crystal, space group, system, theory, remark, result, measured
tetragonal Ca2TaSnO6, P4/mmm, P = 10 GPa, DFT (LDA), -, D(E) averaged from about 0.2 eV below to about 0.2 eV above EF 0.389 states/eV per atom, -
cubic MnFe, Pm-3m, -1.5% uniaxial deformation along [111], DFT (LDA), -, magnetic moment 1.46 μB/atom, -
rhombohedral Sc2In2GaN5, R3m, "+1.5% (0001) biaxial strain, out-of-plane dimension fixed", TPSS, -, hole effective mass (harmonic mean over directions) 0.685 m_e, -
orthorhombic FeHf2NbO8, Cmm2, -, PET-OMat-S (machine-learned potential), -, "Hill shear modulus 91.48 GPa; E_Hill 237.3 GPa; Poisson's ratio (Voigt–Reuss–Hill average) 0.297; speed of sound (longitudinal, polycrystalline) 6.636 km/s; speed of sound (shear waves, polycrystal) 3.564 km/s; elastic-constant Debye temperature TD 515.0 K", -
orthorhombic Ti2WAl5, Pmm2, -, DFT-PBEsol, -, average volume per atom 15.4 A^3/atom, -
monoclinic InGa2AlP4, Cm, (010)-plane biaxial strain: +1%, HSE06@PBE, -, theoretical bandgap energy 2.04 eV, -
2H-InAs, -, (0001)-plane biaxial strain: -3%, B3PW91, -, theoretical bandgap energy 0.54 eV, "InAs (wurtzite, P63mc): band gap = 0.48 eV (nanostructure, 10 K, polarized photocurrent spectroscopy)"
cubic Li2O, Fm-3m, (110)-plane biaxial strain: +1.2%, HSE06+D3(BJ), doubtful: it includes the strain energy of another functional's geometry, ΔE vs. the undeformed cell 7.637 meV atom⁻¹, -
tetragonal PbTiO3, P4mm, P = 16 GPa, DFT-PBEsol, doubtful, CBM effective mass 0.65 m_e, -
Zn5S2SeTe2, I-4m2, -, DFT (LDA), -, theoretical bandgap energy 1.18 eV, -
cubic SnTe, Fm-3m, in the unit cell of GeTe, hybrid DFT (HSE06), -, theoretical bandgap energy 0.00 eV, "unstrained SnTe (rock-salt, Fm-3m): band gap = 0.3 eV (0 K, direct)"
AgGaSSe, -, nanosheet, DFT (LDA), doubtful, work function 5.50 eV, -
orthorhombic Mn2Co2N, Cmmm, -, PET-OMat-S (machine-learned potential), -, lowest optical phonon frequency at Γ (imaginary shown as negative) 105.2 cm^-1, -
rhombohedral CdCl2, R-3m, -, PBE+D3(BJ), -, B0 22 GPa, -
monoclinic In3GaN3As, Pm, -, DFT (LDA), -, D(E) averaged from about 0.2 eV below to about 0.2 eV above EF 0.117 states/eV per atom, -
W2F5, C2/c, -, DFT-PBEsol, doubtful: it includes the strain energy of another functional's geometry, enthalpy of formation -1.38 eV atom⁻¹, -